HSE06 hybrid DFT predicts that Bi substituting for Si (site 4 of 6) in Si8CGe7 (space group Pmm2) (1 in 16) has a theoretical gap between filled and empty levels of 0.000 eV.
r2SCAN meta-GGA predicts that neutral hydrogen at an interstitial site in WMo (space group P4/nmm) (32-atom cell) has a largest shift of a host atom of 0.067 Å.
HSE06 hybrid DFT gives an isolated sheet of CrPS4 (space group C2/m) (1 layer) an ionization potential of 6.6 eV.
BEEF-vdW gives the (100) surface of Sc3Mo4 (space group I4/mmm) (6.3 Å film) a density of states within about 0.2 eV of the Fermi level of 1.703 states/eV per atom.
r2SCAN+SOC predicts that a neutral C interstitial in Zr4InSiC2 (space group P-6m2) (32-atom cell) has a density of states within about 0.4 eV of the Fermi level of 0.328 states/eV per atom.
r2SCAN meta-GGA gives a neutral yttrium vacancy in YScIn2N4 (space group Cmmm) (32-atom cell) a mean outward shift of the defect site's first shell of neighbours of 0.136 Å and a largest shift of a host atom of 0.151 Å.
DFT (PBEsol) predicts that the (10-11) surface of Au6Cu7 (space group R-3m) (8.4 Å film) has a work function of 4.8 eV.
vdW-DF3-opt2 gives Sc3Ru2Ni (space group P4/mmm) (remark: doubtful) a density of states within about 0.2 eV of the Fermi level of 0.394 states/eV per atom.
DFT-LDA gives neutral antisite phosphorus on the arsenic sublattice in B5N3PAs (space group Imm2) (50-atom cell) a theoretical widest gap near the Fermi level of 0.597 eV and a theoretical gap between filled and empty levels of 0.597 eV.
HSE06 hybrid DFT gives a neutral Pt vacancy (next to 2 Cr, 2 Hf and 8 Pt) in HfCrPt6 (space group P4/mmm) (32-atom cell) a density of states within about 0.4 eV of the Fermi level of 0.491 states/eV per atom, a spin polarisation near the Fermi level of 15.26 %, a net spin moment of the cell of 14.02 μB and a largest spin moment on one atom of 3.574 μB.
HSE06 hybrid DFT gives Sc2TiB6 (space group P6/mmm) a theoretical band gap of 0.0 eV.
r2SCAN+rVV10 predicts that YNi2Sb2 (space group P4/nmm) has a density of states within about 0.2 eV of the Fermi level of 0.393 states/eV per atom.
HISS gives Mg8SiSn3(111) surface (space group Pm-3m) (11.5 Å film) a theoretical smallest direct gap of 0.824 eV.
DFT (PBEsol) predicts that CoAg3Al3 (space group R3m) (remark: without LO-TO splitting) has a highest zone-center phonon frequency of 331 cm⁻¹.
HSE06 hybrid DFT gives the (100) surface of Ti6CoCu (space group I4/mmm) (4.2 Å film) a work function of 4.0 eV.
DFT (PBEsol) predicts that Ti2V3Fe (space group R-3m) has a density of states within about 0.4 eV of the Fermi level of 1.095 states/eV per atom.
r2SCAN meta-GGA gives Y2AuZn5 (space group P21/m) a density of states within about 0.4 eV of the Fermi level of 0.499 states/eV per atom.
mBEEF gives MgRh3B (space group Pm-3m) a density of states within about 0.4 eV of the Fermi level of 0.682 states/eV per atom.
Experimentally, undoped Cu3PSe4 (Pmn21) has a band gap of 1.4 eV (powder, 295 K, diffuse reflectance). HSE06 hybrid DFT gives Mo substituting for P in Cu3PSe4 (space group Pmn21) (1 in 4) a theoretical widest gap near the Fermi level of 0.659 eV, a theoretical gap between filled and empty levels of 0.659 eV, a net spin moment of the cell of 1 μB and a largest spin moment on one atom of 0.810 μB.
r2SCAN meta-GGA gives Hg3Zn2SeTe4(010) surface (space group Imm2) (4.4 Å film) an ionization potential of 5.2 eV.
PET-MAD-S 1.6 (machine-learned potential) gives In2Au6SnSb (space group Pmm2) a formation energy of -0.1 eV per atom.
PET-OMat-S (machine-learned potential) predicts that Al12CoNi2 (space group C2/m) (remark: doubtful: the cell and its end members may not have kept one structure) has an energy of mixing from Al4Co and Al4Ni in the Cmmm structure of 27.88 meV/atom.
r2SCAN meta-GGA gives an arsenic-on-aluminum substitution in NiAl2O4 (space group Fd-3m) (25% As) a density of states within about 0.4 eV of the Fermi level of 0.150 states/eV per atom, a spin polarisation near the Fermi level of -93.49 %, a net spin moment of the cell of 4 μB and a largest spin moment on one atom of 1.646 μB.
HISS predicts that CoNiCu2(11-20) surface (space group R3m) (7.4 Å film) has a density of states within about 0.2 eV of the Fermi level of 0.251 states/eV per atom, a spin polarisation near the Fermi level of 11.22 % and a largest spin moment on one atom of 2.359 μB.
DFT (PBEsol) predicts that a (100) thin film of WPd3 (about 9 Å thick ({0001} on the underlying hexagonal axes), with Pt for the outermost Pd) has a work function of 5.4 eV.
HSE06 hybrid DFT predicts that Mg7YZn5 (space group C2) has a density of states within about 0.4 eV of the Fermi level of 0.270 states/eV per atom.
As measured, bulk Ca2SnS4 (orthorhombic) has a band gap of 2.32 eV. HSE06 hybrid DFT predicts that Ca2SnS4(100) surface (space group Pbam) (7.0 Å film) has a theoretical band gap of 2.0 eV.
HSEsol gives Cs2Te3 (space group Immm) a theoretical smallest direct gap of 1.228 eV.
PET-OMAD-S (machine-learned potential) predicts that a neutral tin vacancy in Zn2SnSe4 (space group P-42m) (28-atom cell, from the pure elements) has a formation energy of 2.5 eV.
DFT (PBEsol) predicts that Pt9CuSn2 (space group P4/mmm) has a density of states within about 0.4 eV of the Fermi level of 0.751 states/eV per atom.
r2SCAN+SOC gives a neutral zirconium vacancy in Hf2ZrC3 (space group C2/m) (24-atom cell, from the pure elements) (remark: doubtful: it includes the strain energy of another functional's geometry) a formation energy of 9.8 eV.
DFT-LDA predicts that RbNaCdO2(001) surface (space group C2/c) (9.6 Å film) (remark: doubtful: it includes the strain energy of another functional's geometry) has a surface energy of 0.6 J/m².